Computed values

orthorhombic Al3Li2O4N (space group Cmc2_1)
functional: DFT-r2SCAN
volume: 10.1 A^3/atom

Li2ZrS3 (space group P-1)
functional: DFT-r2SCAN
volume: 17.8 A^3/atom

tetragonal CrCa3N4 (space group P-42_1c)
functional: DFT-r2SCAN
volume: 13.6 A^3/atom

ErNb3C4 (space group P2/c)
functional: DFT-r2SCAN
volume: 12.0 A^3/atom

hexagonal AuCN (space group P6mm)
functional: r2SCAN+D4
volume: 16.6 A^3/atom

rhombohedral SrB2H6 (space group R3m)
functional: optB86b-vdW
volume: 10.2 A^3/atom

hexagonal SbAs (space group P6_3mc)
functional: HSE06+D3
volume: 32.8 A^3/atom
experiment: SbAs (R-3m): volume = 25.35 Å³/atom (diffraction)

KCuPtS3 (space group Cmcm)
functional: DFT-r2SCAN
volume: 20.6 A^3/atom

monoclinic SrSiN2 (space group P2_1/c)
functional: r2SCAN+rVV10
volume: 13.6 A^3/atom
experiment: volume = 13.81 Å³/atom (diffraction)

cubic KN3 (space group Pa-3)
functional: r2SCAN+rVV10
volume: 18.6 A^3/atom
experiment: KN3 (I4/mcm): volume = 16.62 Å³/atom (diffraction)

rhombohedral ZnCdNa2F6 (space group R-3)
functional: DFT-r2SCAN
volume: 13.5 A^3/atom

tetragonal RaB2C2 (space group I4/mcm)
functional: DFT-r2SCAN
volume: 14.0 A^3/atom

monoclinic InHgY3Cl12 (space group Cm)
functional: r2SCAN+rVV10
volume: 30.7 A^3/atom

CaBeSi (space group P-6m2)
functional: r2SCAN+rVV10
volume: 18.9 A^3/atom

tetragonal BeTaB (space group I4_1md)
functional: DFT-r2SCAN
volume: 9.9 A^3/atom

LiLa2SbO6 (space group R-3)
functional: DFT-r2SCAN
volume: 12.6 A^3/atom
experiment: LiLa2SbO6 (P21/c): volume = 12.81 Å³/atom (diffraction)